Computed values

Q: What does PBE0+SOC give for Pb6SnSe7 (space group I4/mmm)?
A: The volume per atom is 28.9 Å^3/atom.

As measured, unstrained CaTiF6 (R-3m) has a volume of 16.99 Å³/atom (diffraction).
Task: estimate the r2SCAN meta-GGA result for calcium hexafluorotitanate (space group Fm-3m) (under uniaxial strain of +1% in the [110] direction).
Answer: volume per atom 17.5 Å^3/atom

Q: What does r2SCAN meta-GGA give for Ni5Al3 (space group Cmmm) (biaxial ε∥ = +2%, (100) plane)?
A: The volume per atom is 11.4 Å^3/atom.

Task: estimate the HSE06 hybrid DFT result for HfCdGa2 (space group P4/mmm).
Answer: volume per atom 18.2 Å^3/atom

Task: estimate the BEEF-vdW result for Rh2Sn3Pb (space group Fmm2).
Answer: volume per atom 21.4 Å^3/atom

Task: estimate the HSE06 hybrid DFT result for Nb3Zn2In (space group P4/mmm).
Answer: volume per atom 17.1 Å^3/atom

Q: What does SevenNet-0 (machine-learned potential) give for SrPd2Pt2Ag (space group Imm2)?
A: The volume per atom is 19.0 Å^3/atom.

As measured, AgNO3 (Pbca) has a volume of 12.97 Å³/atom (diffraction).
Task: estimate the DFT (PBEsol) result for silver(I) nitrate (space group R3c).
Answer: volume per atom 12.7 Å^3/atom

In the lab, unstrained AgInS2 (I-42d) shows a volume of 24.16 Å³/atom (diffraction).
Task: estimate the PET-OMat-S (machine-learned potential) result for chalcopyrite AIS (biaxial ε∥ = -4.5%, (001) plane).
Answer: volume per atom 24.5 Å^3/atom

Task: estimate the r²SCAN+D3(BJ) result for NbW2S4Te2 (space group Cm).
Answer: volume per atom 20.8 Å^3/atom

Experimentally, Zr3Sn (Pm-3n) has a volume of 22.31 Å³/atom (diffraction).
Q: What does MS-B86bl give for A15 Zr3Sn (space group Pm-3n)?
A: The volume per atom is 22.2 Å^3/atom.

Task: estimate the OFR2 result for Zr2TaNbO8F2 (space group P2) (biaxial ε∥ = +2.25%, (001) plane).
Answer: volume per atom 13.6 Å^3/atom